At the PBE level, α-zinc phosphide (P4₂/nmc) shows a lattice constant a of 8.112 Å and a lattice constant c of 11.450 Å. When Zn3P2 (P42/nmc) is measured, a = 8.113, c = 11.47 Å (tetragonal, Zn3P2 type (D5_9), single crystal, single-crystal X-ray diffraction).
At the optB88-vdW level, L12 trinickel aluminide shows a longitudinal speed of sound of 6.30 km/s, a transverse speed of sound of 3.35 km/s and a Debye temperature of 490 K. In the lab, it shows a Debye temperature of 438 K (from elastic constants, Leibfried method).
At the HSE06 level, tetragonal NaBH₄ (sodium tetrahydroborate) (P4₂/nmc) shows a lattice constant a of 4.335 Å and a lattice constant c of 5.846 Å. Measurements on it find a = 4.332, c = 5.869 Å (10 K, neutron powder diffraction).
At the optB86b-vdW level, monoclinic Li(H₂SeO₃)(HSeO₃) (lithium trihydrogen selenite) (Pc) shows a lattice constant a of 5.447 Å, a lattice constant b of 7.874 Å, a lattice constant c of 7.084 Å and a cell angle β of 122.20 degrees.
According to r²SCAN+rVV10, rhombohedral ReCl₃ (rhenium(III) chloride) (R3̄m) has a lattice constant a of 10.215 Å and a lattice constant c of 20.300 Å. Experiment gives it a = 10.33, c = 20.36 Å (diffraction).
According to r²SCAN+rVV10, inverse spinel copper(II) ferrite (Imma) has a formation energy of -1.44 eV per atom. In experiments on CuFe2O4 (phase not stated), the formation enthalpy is -231.35 kcal/mol, or -1.4332 eV/atom (298 K).
At the PBE level, sphalerite (zinc sulphide) shows a longitudinal speed of sound of 5.33 km/s, a transverse speed of sound of 2.88 km/s and a Debye temperature of 348 K. When it is measured, the longitudinal speed of sound is 5.38 km/s (sphalerite, isotropic polycrystal average), the transverse speed of sound is 2.78 km/s (from the shear modulus and density) and the Debye temperature is 300 K (zincblende, 300 K).
According to PBE, D0a NbNi₃ has a lattice constant a of 4.256 Å, a lattice constant b of 5.119 Å and a lattice constant c of 4.556 Å. In experiments on it, a = 4.25, b = 5.11, c = 4.54 Å (diffraction, on the paper's own axes).
At the RPBE level, triclinic NaCaB₅O₆(OH)₆·5H₂O (P1̄) shows an elastic constant C33 of 38.6 GPa, an elastic constant C44 of 12.1 GPa and an elastic constant C66 of 10.0 GPa.
According to PET-OMat (a learned potential that was trained on PBE), at its own relaxed structure and not DFT's, ReSi (P213) has a volume of 13.9 Å³ per atom. Experiment gives it a volume of 13.61 Å³/atom (diffraction).
At the r²SCAN with independent particles and HSE06's gap, at long wavelengths level, rock-salt NaCl (Fm-3m) (on the r2SCAN structure) shows a refractive index of 1.58 and a birefringence of 0.000. In experiments on NaCl (Fm-3m), the refractive index is 1.54 (visible).
At the B3LYP level, orthorhombic CaMgSi (calcium magnesium silicide) (Pnma) shows a theoretical least direct gap of 0.92 eV. When it is measured, the band gap is 0.26 eV (photoemission).
According to rVV10, Li3Al2 (R-3m) has a volume of 16.0 Å³ per atom.
According to r²SCANh, alpha-tungsten monoboride has a bulk modulus of 372 GPa. Experiment gives it a bulk modulus of 381 GPa (powder, radial X-ray diffraction in a diamond anvil cell to 36 GPa).
According to r²SCANh, monoclinic SrMgF₄ (strontium magnesium fluoride) (P2₁) has a lattice constant a of 7.448 Å, a lattice constant b of 16.846 Å, a lattice constant c of 7.787 Å and a cell angle β of 105.02 degrees.
According to vdW-DF3-opt2, α-cesium antimony chloride (P321) has a theoretical least direct gap of 2.27 eV. In the lab, Cs3Sb2Cl9 (orthorhombic beta phase, Pnma) shows an optical gap of 2.86 eV (UV-vis absorption).
According to PBE0, orthorhombic BaSn₂S₅ (Pccn) has a volume of 26.1 Å³ per atom. As measured, it has a volume of 25.21 Å³/atom (293 K, diffraction).
According to rVV10, spinel iron chromium sulfide has a lattice constant a of 9.948 Å. Experiment gives FeCr2S4 (Fd-3m) a = 9.995 Å (spinel).
According to r²SCAN-L, WCl4 (C2/m) has a lattice constant a of 12.123 Å, a lattice constant b of 6.461 Å, a lattice constant c of 8.261 Å and a cell angle β of 130.90 degrees. In experiments on it, a = 11.782, b = 6.475, c = 8.062 Å (single crystal, single-crystal X-ray diffraction, on the paper's own axes).
At the PBE0 level, orpiment (arsenic(III) sulfide) (r2SCAN+rVV10 optimized structure) shows a theoretical band gap of 3.42 eV. Experiment gives it a band gap of 2.7 eV (monoclinic alpha (orpiment), optical absorption).
According to HSE06, cubic Co₂MnSn (Fm3̄m) (remark: in its own antiferromagnetic order) has a net magnetic moment of 0.00 μB per atom. As measured, it has a saturation moment per atom of 1.27 μB.
According to r²SCANh, triclinic K₂Mo₂O₇ (potassium dimolybdate) (P1̄) has a theoretical least direct gap of 4.71 eV.
According to r²SCAN+D3, orthorhombic heptachromium tricarbide has a formation energy of 0.04 eV per atom. When it is measured, the formation enthalpy is -149.2 kJ/mol, or -0.1546 eV/atom (298 K, adiabatic oxygen combustion calorimetry).
At the HSE06 level, monoclinic BeAlSiO₄(OH) (P2₁/c) shows an electronic permittivity of 2.70.